DFT results

Crystal & Space group & System & Method & Remark & Result & experiment \\
\hline
BaCaO₆TiZr & #216 & - & DFT-PBEsol & - & calculated band gap 2.40 eV & - \\
Lu2O3 & P-3m1 & - & PW91 & - & volume 12.4 Å³ per atom & Lu2O3 (I213): volume 14.02 Å³/atom (diffraction) \\
C₂SiV & #186 & - & r2SCAN+rVV10 & - & density of states within about 0.2 eV of the Fermi level 0.464 states/eV per atom & - \\
FeMn₂Ni & #123 & -1.5% axial strain in the [110] direction & DFT-PBE & - & net moment 1.90 μB per atom & - \\
HfN₄Nb₃ & #221 & - & WC & - & energy of formation -1.59 eV per atom & - \\
Hg₄S₆Si & #9 & - & HSE06@PBE & - & calculated band gap 1.27 eV & - \\
O₄TiZr & #7 & under biaxial strain of -1.2% in the (010) plane & DFT-PBEsol & - & mean electron mass 1.78 electron masses & - \\
BaO₃PbPd & #44 & pressurized to 2.5 GPa & DFT-PBEsol & - & lattice constant a 3.662 Å; lattice constant b 4.021 Å; lattice constant c 13.00 Å; density 8.657 g/cm³; mean distance to the nearest neighbour 2.198 Å; mean distance from the Pd site to its 4 nearest neighbours 2.024 Å & - \\
LaLuO₈Ta₂ & #3 & fixed YLuTa₂O₈ cell & DFT-PBEsol & doubtful & hole mass (harmonic mean over directions) 1.467 m_e & - \\
AlN₄Sc₃ & #65 & +2% axial strain in the [001] direction & DFT-PBEsol & doubtful: the gap is so narrow that the bands may be crossed or inverted & calculated smallest direct gap 0.127 eV & - \\
MoNb₃O₈ & #8 & pressurized to 6 GPa & DFT (LDA) & - & volume 12.1 Å³ per atom & - \\
RuCoSi4 & R-3m & at 3 GPa & DFT (r2SCAN) & - & lattice constant a 3.697 Å; lattice constant c 20.46 Å; density 5.602 g/cm³; mean distance to the nearest neighbour 2.292 Å; shortest distance from Ru to its first shell of neighbours 2.435 Å; longest distance from Ru to its first shell of neighbours 2.546 Å & - \\